A two-dimensional structure of GeBi2Te4 (R3m, No. 160) (2-layer) was studied in r2SCAN (remark: doubtful), where its electron affinity equals 4.18 eV.
Within HSE03, the (11-20) surface of AlBN2 (R3m) (5.7 Å film) is found to have an electron affinity of 2.54 eV.
Experiment gives bulk MgAl2S4 (Pnma) a band gap of 4.14 eV (single crystal, 300 K, optical energy gap). Within LDA, a two-dimensional structure of MgAl2S4 (R-3m, No. 166) (2-layer) is found to have a calculated smallest direct gap of 2.016 eV.
A sheet of Ge2Al2S5 (P-3m1) (2 layers) was studied in r2SCAN, where its calculated band gap equals 0.00 eV.
Mo4SSeTe6 (Pm, No. 6) was studied in rev-vdW-DF2, where its calculated widest gap near the Fermi level equals 0.417 eV and its calculated gap between filled and empty levels equals 0.417 eV.
AlN (110) (F-43m, No. 216) (6.2-Å-thick slab) was studied in PBEsol, where its surface energy equals 2.42 J/m².
Within PBEsol, Y2LaScSi4O14 (C2, No. 5) (remark: doubtful: it includes the strain energy of another functional's geometry) is found to have an energy of formation of -3.26 eV per atom.
Within PBE, a two-dimensional structure of ordered Mo0.5W0.5Se2 is found to have an electron affinity of 3.54 eV.
LiAg (10-10) (P63/mmc, No. 194) (12.7-Å-thick slab) was studied in PBE, where its density of states within about 0.2 eV of the Fermi level equals 0.361 states/eV per atom.
V_{Ta}^× in ordered Ta0.75Nb0.25C (Pm-3m, No. 221) (32 atoms per supercell) was studied in PBE (remark: doubtful: the k-mesh, or the interpolation on it, may be too coarse), where its density of states within about 0.4 eV of the Fermi level equals 0.323 states/eV per atom.
TiTaRu4Al2 (R-3m) was studied in PBEsol, where its lattice constant a equals 4.298 Å, its lattice constant c equals 21.04 Å, its density equals 10.17 g/cm³, its mean distance to the nearest neighbour equals 2.611 Å and its shortest distance between two atoms equals 2.594 Å.
rock-salt BaSe (110) (18.9-Å-thick slab) was studied in PBE, where its surface energy equals 0.59 J/m².
Within PBE, HfTaNb2N4 (P3m1, No. 156) is found to have a density of states within about 0.4 eV of the Fermi level of 0.237 states/eV per atom.
Within SevenNet-l3i5+D3(BJ) (machine-learned potential), Ag8SO3 (F-43m) is found to have a highest zone-centre vibration of the computed cell of 505.2 cm⁻¹.
monoclinic Li2SO4 (100) (8.1-Å-thick slab) was studied in PBEsol, where its ionization potential equals 7.21 eV.
Within PBEsol, Se_{S} in corderoite (Hg3S2Cl2) (I213, No. 199) (on 1 of 8 sublattice sites) (remark: doubtful: it includes the strain energy of another functional's geometry) is found to have a substitution energy of -0.02 eV.